HfFeSi2 (hafnium iron silicide) (space group Pbam) by r2SCAN => mean atomic volume 14.0 Å^3/atom
intermetallic MnCo4Ga3 (space group Pmmm) by r2SCAN => mean atomic volume 11.7 Å^3/atom
CdBe3Te4 (space group Pmn21) by r2SCAN+rVV10 => mean atomic volume 25.0 Å^3/atom
TlZr2AsTe2 (space group P-3m1) by r2SCAN+rVV10 => mean atomic volume 26.5 Å^3/atom
BiVO2F6 (space group Amm2) by r2SCAN+rVV10 => mean atomic volume 12.8 Å^3/atom
Sr7HgZn16O24 (space group P2/m) by HSE06 => mean atomic volume 12.4 Å^3/atom
Mg2ZrTe4 (magnesium zirconium telluride) (space group Cmmm) by r2SCAN+rVV10 => mean atomic volume 29.1 Å^3/atom
intermetallic Cs2K (space group I4/mcm) by r2SCAN => mean atomic volume 111.8 Å^3/atom
Cs2LuYSi2S8 (space group P2_1) by r2SCAN => mean atomic volume 26.9 Å^3/atom
PbPa2O6 (lead protactinium oxide) (space group Immm) by r2SCAN => mean atomic volume 13.8 Å^3/atom
La2BC (space group P21/m) by r2SCAN => mean atomic volume 24.0 Å^3/atom
SO3 (space group I-42d) by r2SCAN => mean atomic volume 15.0 Å^3/atom; vs expt.: SO3 (Pna21): volume = 14.49 Å³/atom (diffraction)
Y4Ge3 (yttrium germanide) (space group I-43d) by r2SCAN+rVV10 => mean atomic volume 24.5 Å^3/atom
intermetallic Er4RuOs (space group C2/c) by r2SCAN => mean atomic volume 23.8 Å^3/atom
YBiS3 (space group P213) by r2SCAN+rVV10 => mean atomic volume 26.4 Å^3/atom
BiCuS2 (bismuth copper sulfide) (space group P3m1) by r2SCAN => mean atomic volume 21.6 Å^3/atom; vs expt.: BiCuS2 (Pnma): volume = 21.81 Å³/atom (diffraction)
intermetallic Hf3Os2Au2 (space group I4/mmm) by r2SCAN => mean atomic volume 17.5 Å^3/atom
(AsH3)(H2S)3(As4S4)4 (space group P1) by r2SCAN+rVV10 => mean atomic volume 22.5 Å^3/atom
2H-CuScO2 by r2SCAN => mean atomic volume 12.7 Å^3/atom; vs expt.: volume = 12.78 Å³/atom (11 K, diffraction)
Hf7B10N2 (space group P-6m2) by r2SCAN => mean atomic volume 10.2 Å^3/atom
GdHf16V(CN2)9N18 (space group Cm) by r2SCAN => mean atomic volume 12.4 Å^3/atom
Ti4RuO2 (titanium ruthenium oxide) (space group I4/mmm) by r2SCAN => mean atomic volume 12.0 Å^3/atom
intermetallic Ta3WNi2 (space group Fmm2) by r2SCAN => mean atomic volume 15.1 Å^3/atom
Li4Zn5Ga2SiAs8 (space group P-42m) by r2SCAN => mean atomic volume 19.2 Å^3/atom
Ba3Sr(O2)4 (space group P2/c) by r2SCAN+rVV10 => mean atomic volume 15.9 Å^3/atom
MnTaO3 (manganese tantalum oxide) (space group R-3) by r2SCAN => mean atomic volume 11.6 Å^3/atom
Ag14Sb12O37 (space group R3) by LDA => mean atomic volume 12.9 Å^3/atom
V3AuC2 (vanadium gold carbide) (space group P-3m1), no spin by r2SCAN => mean atomic volume 11.3 Å^3/atom
Cu2Bi3I2 (space group R-3m) by vdW-DF-cx => mean atomic volume 30.7 Å^3/atom
RbK2TmV2O8 (space group P-3m1) by HSEsol => mean atomic volume 15.9 Å^3/atom
Li2SnTeO6 (space group Pnn2) by r2SCAN+rVV10 => mean atomic volume 10.8 Å^3/atom; vs expt.: volume = 10.89 Å³/atom (diffraction)
InAl3P4 (indium aluminum phosphide) (space group Pmn2_1) by r2SCAN => mean atomic volume 21.7 Å^3/atom